Within HSE06, Ag2 Si1 Te4 Zn1 (space group I-4) is found to have a calculated VBM–CBM gap of 1.5 eV.

Within HSE06, CsNa2P11 (cesium sodium phosphide) (space group P21) is found to have a calculated VBM–CBM gap of 2.5 eV.

PbCl2-type CaF2 was studied in r²SCAN+rVV10, where its calculated VBM–CBM gap equals 8.8 eV. As measured, CaF2 (Fm-3m) has a band gap of 12.0 eV (298 K).

Within r2SCAN, KCa2Ta3O10 (space group P-1) (no spin) is found to have a calculated VBM–CBM gap of 3.3 eV.

Ag2Co2O7 (space group Fd-3m) was studied in r2SCAN, where its calculated VBM–CBM gap equals 0.0 eV.

CuTaS3 (space group Pnma) was studied in DD-r²SCANH with spin-orbit coupling, where its calculated VBM–CBM gap equals 1.1 eV. Experimentally, it has an optical gap of 1.0 eV (roughly, at an unstated temperature, by diffuse reflectance, on a powder).

KNaSrTeI2 (space group Ibam) was studied in HSE06, where its calculated VBM–CBM gap equals 3.5 eV.

HfRe2N6 (hafnium rhenium nitride) (space group Pbcn) was studied in HSE06, where its calculated VBM–CBM gap equals 2.0 eV.

O30 Te1 W9 (space group Pmma) (start: r²SCAN) was studied in GW (G0W0 from r²SCAN), where its calculated VBM–CBM gap equals 1.2 eV.

Within G0W0 with spin-orbit coupling, Al2 Cd1 Sb4 Si1 (space group I-42m) is found to have a calculated VBM–CBM gap of 1.4 eV.

ordered Sr2FeW0.2Mo0.8O6 (space group P-1) was studied in r²SCAN+U, where its calculated VBM–CBM gap equals 0.2 eV.

Lu11AgTa4O28 (space group P1) was studied in r²SCANh, where its calculated VBM–CBM gap equals 1.9 eV.